Computed values

crystal	symmetry	system	measured	theory	mean atomic volume [Å3/atom]
HZO	#88	+1.5% uniaxial strain along [001]	-	SevenNet-l3i5 (machine-learned potential)	11.7
CoPt₃GeSi₃	#6	-1% biaxial strain in the (010) plane	-	PBE	14.6
BaHgO2	R-3m	+0.8% uniaxial strain along [1-100]	unstrained BaHgO2 (P6322): volume 20.59 Å³/atom (diffraction)	PBE	25.1
Mg₄SSeTe₂	#6	at 1.5 GPa	-	PBEsol	28.1
Cu₂PbGeSe₄	#82	-4.5% biaxial strain in the (001) plane	-	PBE	25.3
c-boron nitride	-	+1.5% uniaxial strain along [111]	unstrained BN (F-43m): volume 5.91 Å³/atom (diffraction)	GFN1-xTB (tight binding)	6.0
ScTiN2	P4/mmm	-	-	RPBE	10.7
In₄PAs₃	#160	-	-	MACE-MPA-0 (machine-learned potential)	28.9
fcc indium	-	-	In (I4/mmm): volume 26.14 Å³/atom (diffraction)	PBEsol	25.5
AlB3P4	P-6m2	-	-	r2SCAN+rVV10	18.7
GeSb₂Se₂Te₂	#44	-	-	PBEsol	28.6
Ba₈Sb₂AsP	#38	-	-	PBE	41.4
SrCaCu2Bi4	P4mm	-	-	PBE	27.5
Zr₄Hf₄CN₇	#38	at 5 GPa	-	SevenNet-l3i5 (machine-learned potential)	11.8
C15 ZrZn₂	-	-	volume 16.86 Å³/atom (diffraction)	PW91	16.8
Pt2Ge	Pnma	-	-	PET-OMat-S (machine-learned potential)	16.0